Calculations on monoclinic Si4GeSn3 (P2) with DFT (PBE) (remark: doubtful: it includes the strain energy of another functional's geometry) yield a ΔEf of 0.14 eV atom⁻¹. Calculations on Li2CrCoP2 (P-4m2) with DFT (PBE) yield an electronic density of states near the Fermi level (within about 0.2 eV) of 0.325 states/eV per atom, a DOS spin polarization near EF of -21.35 % and a largest single-site spin moment (m_max) of 1.697 μ_B. With DFT (PBE), we obtain for hexagonal V4C3Si (P6_3/mmc) (in the Nb4C3Si lattice) an electronic density of states near the Fermi level (within about 0.4 eV) of 0.833 states/eV per atom. Calculations on orthorhombic RhIrO4 (Pmn2_1) (ε_[100] = +0.75%, uniaxial) with MACE-MPA-0 (machine-learned potential) yield a strain energy of 0.664 meV/atom and an applied uniaxial stress (σ > 0 for tension) of 2.584 GPa. With DFT (PBE), we obtain for BaCd3O4 (Pm-3m) a lattice parameter a of 5.048 Å, a calculated density of 6.954 g/cm³ and an average nearest-neighbor distance ⟨dNN⟩ of 2.524 Å. With DFT (PBE), we obtain for a nanosheet of germanium monoselenide (both in-plane lattice constants changed by -3%) a strain energy of 13.14 meV/atom and a mean in-plane 2D stress (positive = tensile) of -1.784 N/m. With DFT-LDA, we obtain for monoclinic Al6PAs3Sb2 (Cm) (remark: doubtful) a directionally averaged hole effective mass (harmonic mean) of 0.354 m_e. Calculations on Al3Sb2As (P3m1) with WC yield a me* of 0.09 m_e. With DFT (PBEsol), we obtain for orthorhombic K2TiCl4Br2 (Imm2) a calculated density of 2.911 g/cm³, an average nearest-neighbor distance ⟨dNN⟩ of 2.624 Å, a lattice parameter a of 7.098 Å, a b-axis length of 9.752 Å, a length of lattice vector c of 7.048 Å and a ⟨d⟩ from the K site to its 12 NNs of 3.509 Å. With DFT-LDA, we obtain for orthorhombic Cd4S2SeTe (Pmm2) an electronic density of states near the Fermi level (within about 0.2 eV) of 0.169 states/eV per atom. With GW (G0W0 from PBE), we obtain for monoclinic YGa3N4 (Pm) a calculated minimum direct energy gap of 2.188 eV. Calculations on trigonal TiTaNbC3 (P3m1) with MACE-MPA-0 (machine-learned potential) yield a volume of 10.9 Å^3/atom. With DFT (PBEsol), we obtain for GeC5 (P3m1) (+2.4% biaxial strain in the (0001) plane, other dimensions held) an average nearest-neighbor distance ⟨dNN⟩ of 1.603 Å, a shortest C–neighbor distance in the first coordination shell of 1.509 Å and a largest C–ligand distance in the first coordination shell of 1.718 Å. With DFT-LDA, we obtain for a sheet of GaTe (+2% biaxial strain in its plane) a me* of 0.11 m_e. With DFT (PBE), we obtain for orthorhombic CrWN2 (Pmm2) an electronic density of states near the Fermi level (within about 0.2 eV) of 0.644 states/eV per atom and an average Fermi velocity of 3.277 10⁵ m/s. With PET-MAD-S 1.6 (machine-learned potential), we obtain for cubic In4PN3 (P-43m) a lowest optical-branch frequency at the BZ center (negative for an imaginary mode) of 98.26 1/cm. With DFT (PBE), we obtain for tetragonal Ga2AlP3 (I-4m2) a calculated density of 3.442 g/cm³ and an average nearest-neighbor distance ⟨dNN⟩ of 2.382 Å. With rVV10, we obtain for τ-boride Ta2Co21B6 an electronic density of states near the Fermi level (within about 0.4 eV) of 1.029 states/eV per atom, a DOS spin polarization near EF of -37.32 % and a largest single-site spin moment (m_max) of 1.575 μ_B. With PBE+D3(BJ), we obtain for orthorhombic Cd3HgS2Se2 (Pmm2) (ε_biax = +0.75% in the (100) plane) a volume of 27.3 Å^3/atom. When Fe3Al (Fm-3m) is measured, the Young's modulus is 140 GPa (DO3, listed for Cr-containing Fe3Al (about 5% Cr, minor Mo, Nb, Zr, B)) and the C11 is 179 GPa (sound velocities). Calculations on Fe3Al (Fm-3m) with DFT (PBE) yield an electronic density of states near the Fermi level (within about 0.2 eV) of 0.892 states/eV per atom, an average Fermi velocity of 2.514 10⁵ m/s, a DOS spin polarization near EF of -49.57 %, a modulus of rigidity (Hill average) of 63.46 GPa, an isotropic Young's modulus in the Voigt–Reuss–Hill (VRH) scheme of 169.5 GPa and a single-crystal elastic constant C11 of 194.7 GPa. Calculations on TiMoSi2 (Pmm2) with DFT (PBE) yield a volume of 14.8 Å^3/atom. With PET-OMat-S+D3(BJ) (machine-learned potential), we obtain for a nanosheet of W2MoS6 (both in-plane lattice constants changed by +1%) a strain energy of 2.857 meV/atom and a mean in-plane 2D stress (positive = tensile) of 1.560 N/m. Calculations on cubic LuYOsAu (F-43m) with PET-MAD-S 1.6 (machine-learned potential) yield an incompressibility of 108 GPa. With DFT-LDA, we obtain for rhombohedral YTiO3 (R3c) a ΔEf of -3.56 eV atom⁻¹.